First-principles data

According to PET-OMat-S (machine-learned potential), silver aluminum sulfide (AgAl2S4) (P-42m, tetragonal) (biaxial ε_∥ = +1.5%, (001) plane) has an energy relative to the unstrained cell of 2.286 meV/atom and a mean in-plane stress, positive in tension of 1.086 GPa.
At the PET-MAD-S 1.6 (machine-learned potential) level, WGeO4 (Pnna, orthorhombic) (biaxial ε_∥ = -1%, (001) plane) shows an energy relative to the unstrained cell of 1.411 meV/atom and a mean in-plane stress, positive in tension of -1.751 GPa.
At the PBEsol level, ordered In0.75Ga0.25As (I4/mmm, tetragonal) (biaxial ε_∥ = +1.6%, (001) plane) shows a density of states within about 0.2 eV of the Fermi level of 0.564 states/eV per atom, an energy relative to the unstrained cell of 5.803 meV/atom and a mean in-plane stress, positive in tension of 2.590 GPa.
According to evGW@r2SCAN, RbBrCl2 (R-3m, rhombohedral) (biaxial ε_∥ = -2%, (0001) plane) has a computed smallest direct gap of 6.472 eV.
At the r²SCAN level, GaAl5P4As2 (Cm) (-2% biaxial strain in the (001) plane) shows a longest distance from P to its first shell of neighbours of 2.377 Å and a strain normal to the (001) plane of 1.527 %.
At the MACE-MPA-0 (machine-learned potential) level, the Mn-Co-Cu-Pt compound MnCo2Cu4Pt (Fmm2, orthorhombic) shows a lowest optical phonon at the zone centre (negative if imaginary) of 32.10 cm⁻¹.
According to PET-OMat-S+D3(BJ) (machine-learned potential), F (I4/m, tetragonal) has a volume of 17.0 Å³ per atom.
At the PBEsol level, the Mn-Fe-Al compound MnFe2Al4 (R-3m, rhombohedral) (remark: not the ground state) shows a net magnetic moment of 0.72 μB per atom.
At the SevenNet-l3i5+D3(BJ) (machine-learned potential) level, Y2SSe2 (R3m, rhombohedral) shows a formation energy of -1.93 eV per atom.
At the r²SCAN level, ZnGaNO (Pca2_1, orthorhombic) shows a volume of 11.7 Å³ per atom.
According to MS1, C2H6Cd (P2_1/c, monoclinic) has a mean electron effective mass of 0.78 electron masses.
At the r²SCAN level, Sc4TaP5 (Immm) shows a lattice constant a of 3.707 Å, a lattice constant b of 5.226 Å, a lattice constant c of 18.61 Å, a density of 4.750 g/cm³ and a mean distance to the nearest neighbour of 2.600 Å.
According to r²SCAN, the Mo-Au-Ni compound MoAu3Ni (C2/c, monoclinic) (using the MoPt3Ni cell parameters) has a density of states within about 0.2 eV of the Fermi level of 0.858 states/eV per atom.
At the MACE-MPA-0 (machine-learned potential) level, magnesium cadmium zinc sulfide (MgCdZnS3) (P6_3mc, hexagonal) (remark: without LO-TO splitting) shows a highest zone-center phonon frequency of 350 cm⁻¹.
According to PBEsol+SOC, L10 FePt has a density of states within about 0.2 eV of the Fermi level of 0.678 states/eV per atom, a largest spin moment on one atom of 2.834 μB and a largest orbital moment on one atom, in size of 0.062 μB. Measurements on it find an ordered moment of 2.8 μB (for Fe, by neutron diffraction, on a bulk sample).
At the PBEsol level, NbCo (R-3m) shows a net magnetic moment of 0.38 μB per atom.
At the HSE06+D3(BJ) level, H4CuO2Cl2 (Pmna, orthorhombic) (P = 5 GPa) shows a largest spin moment on one atom of 0.734 μB.
At the r²SCAN level, CrPTe3 (C2/m, monoclinic) shows a computed band gap of 0.00 eV.
According to r²SCAN, Fe3Ni5 (P4/mmm) (at 9 GPa) has a net magnetic moment of 1.45 μB per atom.
At the SCAN level, ordered InP0.5As0.5 (P-3m1, trigonal) (P-3m1-ordered, unlike-pair fraction 25%) (remark: doubtful: it includes the strain energy of another functional's geometry) shows an energy relative to the P-3m1 order with 12% unlike pairs of -1.020 meV/atom.
At the EAM (force field) level, TaAu5 (P4/mmm) (remark: doubtful: it relaxed to a cell whose proportions differ from the given one's by over 8%) shows a volume of 17.3 Å³ per atom.
According to rVV10, C18H12N2S2 (P-1) has a density of 1.503 g/cm³, a mean distance to the nearest neighbour of 1.191 Å, a lattice constant a of 3.791 Å, a lattice constant b of 7.498 Å, a lattice constant c of 12.79 Å and a mean distance from the S site to its first shell of neighbours of 1.681 Å.
According to GFN1-xTB (tight binding), GeSi5 (C222) (+3% biaxial strain in the (001) plane) (remark: doubtful: the gap is so narrow that the bands may be inverted) has a mean electron effective mass of 0.39 electron masses.
At the HISS level, the Dy-Ag-Cu compound DyAgCu4 (F-43m, cubic) (remark: doubtful: the run may have ended in a false, metastable or unconverged electronic or spin state) shows a net magnetic moment of 0.77 μB per atom. In experiments on DyAgCu4 (F-43m), the saturation moment per atom is 1.47 μB (AuBe5 type, polycrystal, 4.2 K, extrapolated to infinite field, Faraday magnetization).
According to MACE-MPA-0 (machine-learned potential), the Mn-Pt-Pd compound MnPt3Pd (Imm2, orthorhombic) (remark: not the ground state) has a formation energy of -0.23 eV per atom.
At the r²SCAN level, vanadium carbide (V2C) (P-3m1, trigonal) (remark: without LO-TO splitting) shows a highest zone-center phonon frequency of 685 cm⁻¹.
At the r2SCAN+D3(BJ) level, C7H8As2O2 (Cc) shows a mean electron effective mass of 0.77 electron masses.
At the r²SCAN level, In6PAs5 (C222, orthorhombic) (biaxial ε_∥ = +1%, (100) plane) shows an energy relative to the unstrained cell of 1.377 meV/atom and a mean in-plane stress, positive in tension of 0.794 GPa.
At the LDA level, TiWInC (P63mc) shows a density of states within about 0.2 eV of the Fermi level of 0.390 states/eV per atom.
At the PBEsol level, BaSrO2 (P4/mmm) shows a bulk modulus of 84 GPa.
According to vdW-DF, the Sc-Hf-Ir-Co compound ScHfIrCo (F-43m, cubic) (biaxial ε_∥ = +2%, (110) plane) has a density of states within about 0.2 eV of the Fermi level of 0.603 states/eV per atom, a mean Fermi velocity of 3.680 10⁵ m/s, a spin polarisation near the Fermi level of 8.85 % and a largest spin moment on one atom of 0.881 μB.
According to r²SCAN, Sn2Ge2Si3 (R3m, rhombohedral) (+1.6% biaxial strain parallel to (0001), zero out-of-plane strain) has an energy relative to the unstrained cell of 6.293 meV/atom and a mean in-plane stress, positive in tension of 2.560 GPa.